First-principles data

When WTaSe4 (space group P-6m2, no. 187) is calculated with rVV10, the computed band gap is 0.0 eV.
We ran vdW-DF on MoSnS4 (space group P3m1, no. 156) and found that its computed band gap is 0.0 eV.
We ran PBE on AlGa2ScN4 (space group P-42m, no. 111) (under biaxial strain of +1% in the (001) plane) and found that its computed band gap is 2.7 eV.
When Ga2S3 (α) at ambient pressure is measured, the band gap is 3.42 eV (77 K, transmission and reflectivity). We ran WC on digallium trisulfide (space group Imm2, no. 44) (at 2 gigapascals) and found that its computed band gap is 1.4 eV.
When a nanosheet of MoWO6 (uniaxial ΔL/L_0 = -2% along the in-plane direction orthogonal to a shortest lattice vector) is calculated with HSE06@PBE, the computed band gap is 2.4 eV.
When Ga2Al3P2As3 (space group Cm) (+3.6% biaxial strain in the (001) plane, other dimensions held) is calculated with PBE, the computed band gap is 1.0 eV.
We ran HSE06@PBE on a nanosheet of In8Te2Se5S (uniaxial ΔL/L_0 = +3% along the in-plane direction orthogonal to a shortest lattice vector) and found that its computed band gap is 2.0 eV.
When SnPb2SSe2 (space group Immm, no. 71) (uniaxial [100] strain of +0.75%) is calculated with PBEsol, the computed band gap is 0.0 eV.
Experiment gives SiO2 (phase not stated) a band gap of 9.0 eV (indirect). When silicon(IV) oxide (space group I4/mmm, no. 139) is calculated with HSE06@PBE, the computed band gap is 7.2 eV.
We ran PBEsol on MgCaNH (space group I-4m2, no. 119) and found that its computed band gap is 1.4 eV.
When CSiO4 (space group F-43m, no. 216) is calculated with PBE, the computed band gap is 5.8 eV.
When Pt2SnS6 (space group P-31m, no. 162) (under biaxial strain of -2% in the (0001) plane) is calculated with GLLB-SC, the computed band gap is 1.8 eV.
When TaSbO5 (space group Amm2, no. 38) is calculated with HSE06@PBE, the computed band gap is 3.0 eV.
When SnCdGe2O4 (space group P4mm, no. 99) is calculated with HSE06@PBE (remark: doubtful: the step to a band edge, which was taken from another method's bands, may not hold here), the computed band gap is 0.3 eV.
We ran LAK on GeSi2C2Sn (space group Imm2, no. 44) (at 6 gigapascals) and found that its computed band gap is 0.0 eV.
When GaAl2As3 (space group Cm) (Cm order with 44% unlike pairs) is calculated with LDA, the computed band gap is 1.0 eV.
When Al3Ga (space group C2/m, no. 12) (under biaxial strain of +3% in the (001) plane) is calculated with revPBE, the computed band gap is 0.0 eV.
When NbTaP2 (space group P-6m2, no. 187) is calculated with r2SCAN, the computed band gap is 0.0 eV.
We ran RPBE on Hg3Mg2S5 (space group Imm2, no. 44) and found that its computed band gap is 0.9 eV.
When unstrained LiInO2 (tetragonal, I41/amd) is measured, the band gap is 4.0 eV (powder, UV-vis diffuse reflectance). We ran GLLB-SC on tetragonal lithium indate (under biaxial strain of +1.2% in the (001) plane) and found that its computed band gap is 3.6 eV.
We ran PBEsol on Hf3Ru3As2P (space group P-6) and found that its computed band gap is 0.0 eV.
Measurements on NbSe2 (trigonal prismatic polymorph) find a band gap of 0 eV (a metal, no gap). We ran optB88-vdW on 1T-niobium(IV) selenide (space group P-3m1, no. 164) and found that its computed band gap is 0.0 eV.
When Sn2S3Se (space group Imm2) (+2.4% uniaxial strain along [100]) is calculated with HSE06@PBE, the computed band gap is 1.6 eV.
Measurements on CuP2BiSe6 (P-31c) find a band gap of 1.2 eV (powder, 295 K, diffuse reflectance). We ran revPBE+D3 on CuP2BiSe6 (space group P-31c, no. 163) and found that its computed band gap is 0.5 eV.
When Mg2ScSe3F (space group P-6m2, no. 187) ((0001) in-plane biaxial strain of +3%, no out-of-plane cell relaxation) is calculated with rSCAN, the computed band gap is 1.9 eV.
We ran HSE06@PBE on SnSi5C6 (space group P3m1) (+3% uniaxial strain along [11-20]) and found that its computed band gap is 1.3 eV.
We ran r2SCAN on InHF2 (space group P4/mmm, no. 123) and found that its computed band gap is 1.7 eV.
We ran PBE on WReO6 (space group P4/mmm) (-3.6% biaxial strain in the (001) plane, other dimensions held) and found that its computed band gap is 0.0 eV.
When Al5GaN6 (space group P3m1) is calculated with HSE06, the computed band gap is 4.9 eV.
When potassium metaarsenite (space group Pbcm, no. 57) ((100) in-plane biaxial strain of +2%, no out-of-plane cell relaxation) is calculated with PBE0@PBE, the computed band gap is 5.9 eV.
We ran PBEsol on Ag7Mg (space group P-6m2) (on the lattice of Li7Mg) and found that its computed band gap is 0.0 eV.
We ran PBE on TiVCN (space group P4/mmm, no. 123) and found that its computed band gap is 0.0 eV.